compound & space group & system & method & remark & work function [eV] & lab value \\
\hline
IrO₂ & - & (100) thin film, about 11 Å thick & PBEsol & - & 6.13 & - \\
In₆Al & - & (100) thin film, about 12 Å thick, with Sn for the outermost In & PBE & - & 3.96 & - \\
TaSi₂ & - & (0001) thin film, about 11 Å thick, with Mo for the outermost Ta & PBE & - & 4.42 & - \\
monoclinic Ni₂Cu₃(0 0 1) slab & C2/m & 8.0 Å film & r2SCAN+rVV10 & - & 4.49 & - \\
BaAu2 & P6/mmm & (11-20) surface, 4.8 Å film & LDA & - & 4.32 & - \\
Hf2ZrWC4 & C2/m & (010) surface, 4.8 Å film & r2SCAN & - & 3.62 & - \\
SnCuO2 & P4mm & sheet, 3 layers & LDA & doubtful & 5.28 & - \\
rhombohedral ZrNbCN(112̄0) slab & R3m & 9.6 Å film & r2SCAN & - & 3.09 & - \\
tetragonal Cu₄Zn(1 1 0) slab & I4/m & 4.1 Å film & PBE & - & 4.21 & - \\
orthorhombic PtSn₄(0 0 1) slab & Ccce & 12.8 Å film & PBE & - & 4.09 & PtSn4 (orthorhombic PtSn4, Ccce): work function 4.7 eV (film, (010) face, photoemission secondary electron cut-off) \\
tetragonal RuNiAl₂(1 1 0) slab & P4/mmm & 6.3 Å film & r2SCAN & - & 4.83 & - \\
Bi₂Sb₄Se₃Te₆ & - & tin-for-antimony substitution (site 1 of 2) in a sheet, 25% Sn & PBE & - & 4.93 & - \\
MnP-type PtSi(0 0 1) slab & - & 8.9 Å film & PBEsol & - & 4.84 & PtSi (Pnma): work function 5.4 eV (300 K) \\
LuTiN2 & P4/mmm & (110) surface, 4.5 Å film & PBE & - & 1.91 & - \\
monoclinic TiPtSe₂Te₂ & Cm & 2D sheet, 1 layer & LDA & doubtful & 4.94 & - \\
B2 CoAl & Pm-3m & (110) surface, 8.0 Å film & PBEsol & - & 4.95 & - \\
hexagonal TaWN₂(112̄0) slab & P6̄m2 & 5.8 Å film & LDA & - & 4.49 & - \\
PdAu₂ & - & (001) thin film, about 12 Å thick & r2SCAN+SOC & - & 5.18 & - \\
C11b WSi₂(0 0 1) slab & - & 11.7 Å film & rev-vdW-DF2 & - & 4.67 & WSi2 (I4/mmm): work function 4.62 eV \\
tetragonal RhPd(1 1 0) slab & P4/mmm & 7.7 Å film & PBEsol & - & 5.25 & - \\
tetragonal RhPb₂(1 0 1) slab & I4/mcm & 8.8 Å film & PBE & - & 3.99 & - \\
Ag2In & R-3m & (11-20) surface, 6.3 Å film & PBE & - & 4.16 & - \\
rhombohedral AuCd(112̄0) slab & R3̄m & 10.5 Å film & optB88-vdW & - & 4.49 & - \\
orthorhombic Fe₃CoPdNi(0 1 0) slab & Amm2 & 7.1 Å film & LDA & - & 5.00 & - \\
trigonal InAuCuSb(112̄0) slab & P3m1 & 8.6 Å film & PBEsol & - & 4.41 & - \\
monoclinic PtNiAl₂(1 0 0) slab & P2₁ & 4.7 Å film & r2SCAN & - & 4.68 & - \\
Au₅Ag & - & (110) thin film, about 8 Å thick ({210} on the underlying cubic axes), with Pd for the outermost Au & r2SCAN & - & 4.75 & - \\
monoclinic TaSnS₃Se & Pm & 2D sheet, 1 layer & optB88-vdW & doubtful & 5.71 & - \\
monoclinic TaNbP₂(0 1 0) slab & Pc & 9.4 Å film & PBEsol & - & 4.04 & - \\
orthorhombic Co₂NiCu₂(0 0 1) slab & Immm & 6.2 Å film & r2SCAN & - & 4.29 & - \\
WCr2P3 & P-6m2 & (11-20) surface, 6.2 Å film & PBE & doubtful & 4.57 & - \\
MoCr2Ge6 & C222 & (001) surface, 20.0 Å film & LDA & doubtful & 4.44 & - \\